DFT results

Within PET-OMat-S+D3(BJ) (machine-learned potential), InGa2N3 (P-3m1) (under uniaxial strain of -1% in the [11-20] direction) is found to have a V/N of 10.5 Å³/atom. Within PBE+D4, SrO (P4/nmm) is found to have an energy difference ΔE with respect to the P63/mmc phase of 200.6 meV/atom. Within PET-OMat-S+D3(BJ) (machine-learned potential), In2SeS (R3m) is found to have a heat of formation of -0.54 eV atom⁻¹. Within r2SCAN, Ga3P2As (P-3m1) (on the lattice of In3P2As) is found to have a density of states within about 0.2 eV of the Fermi energy of 0.528 states/eV per atom. Within PBEsol, Ti4ZrHfN6 (C2/m) (under uniaxial strain of +0.8% in the [001] direction) is found to have a V/N of 10.1 Å³/atom. Within PBE, Ca2Li2AsSb (P4mm) is found to have a theoretical direct band gap of 1.107 eV. Within HSE06@PBE, ilmenite-type LiNbO3 (R-3) (-0.75% biaxial strain in the (0001) plane) is found to have a theoretical E_g of 5.87 eV. As measured, unstrained LiNbO3 (R3c) has a band gap of 4.0 eV (approximate). Within LDA, δ-WN (P-6m2) is found to have a V/N of 9.9 Å³/atom. When WN (P-6m2) is measured, the volume is 10.23 Å³/atom (diffraction).